First-principles data

Formula, Symmetry, Method, Calculated band gap Eg [eV], measured
BiNbO4, P-1, hybrid DFT (HSE06), 3.97, "band gap = 3.36 eV (powder, diffuse reflectance)"
Zn3CdO4, #156, hybrid DFT (HSE06), 1.75, "Zn3CdO4 (alloy, P63mc): band gap = 2.46 eV (film, near-band-edge luminescence)"
Ta2Sr2O7, #63, r2SCANh, 4.33, band gap = 4.6 eV
scheelite-type MoSrO4, #88, DD-r2SCANH with spin-orbit coupling, 6.75, -
CoTa4As, #97, r2SCAN+rVV10, 0.00, -
Y2O2Se, #164, DD-r2SCANH with spin-orbit coupling, 3.67, -
YBO3, R-3c, hybrid DFT (HSE06), 7.04, -
YNa5O4, #61, hybrid DFT (HSE06), 3.88, -